Calculated properties

cubic PbNbF6 (space group Fm-3m, cubic) was studied in r2SCAN+SOC, where its mean atomic volume equals 22.1 Å³/atom. In experiments on Be4B (P4/nmm), the volume is 8.00 Å³/atom (diffraction). tetragonal Be4B (space group P4/nmm, tetragonal) was studied in DFT-r2SCAN, where its mean atomic volume equals 7.9 Å³/atom. Within PET-MAD-S 1.6 (machine-learned potential), monoclinic Cs4Pb4I7Cl5 (space group Pm, monoclinic) is found to have a mean atomic volume of 42.0 Å³/atom. Within DFT (LDA), orthorhombic CrRh2 (space group Cmcm, orthorhombic) is found to have a mean atomic volume of 12.5 Å³/atom. tetragonal TaIr3Si2 (space group P4/mmm, tetragonal) was studied in DFT-PBEsol, where its mean atomic volume equals 13.8 Å³/atom. Within DFT-PBEsol, Ca3Mg2Ga (space group Cmmm) is found to have a mean atomic volume of 27.6 Å³/atom. cubic TiCu5 (space group F-43m, cubic) was studied in EAM (force field), where its mean atomic volume equals 13.1 Å³/atom. Within SevenNet-0 (machine-learned potential), orthorhombic Ag2GeTe3 (space group Cmc21, orthorhombic) is found to have a mean atomic volume of 32.3 Å³/atom. Within DFT-PBEsol, tetragonal Ta3W5 (space group P4/mmm, tetragonal) is found to have a mean atomic volume of 16.3 Å³/atom. In the lab, BaTe (Fm-3m) shows a volume of 42.62 Å³/atom (diffraction). rock-salt BaTe (space group Fm-3m, cubic) was studied in DFT-PBEsol, where its mean atomic volume equals 41.8 Å³/atom. Within r2SCAN+rVV10, rhombohedral LuCuO2 (space group R-3m, rhombohedral) is found to have a mean atomic volume of 14.3 Å³/atom. Within DFT-r2SCAN, tetragonal ScZrBi (space group P4/nmm, tetragonal) is found to have a mean atomic volume of 24.4 Å³/atom. Within DFT-PBEsol, monoclinic Y4Co2InGa3 (space group Cm, monoclinic) is found to have a mean atomic volume of 20.4 Å³/atom. Within DFT-PBEsol, tetragonal TiSiC2 (space group P-4m2, tetragonal) is found to have a mean atomic volume of 11.6 Å³/atom. Within DFT-r2SCAN, half-Heusler VRuSb is found to have a mean atomic volume of 18.1 Å³/atom. Within r2SCAN+rVV10, trigonal Li2ReI6 (space group P-31m, trigonal) (remark: not the ground state) is found to have a mean atomic volume of 32.8 Å³/atom.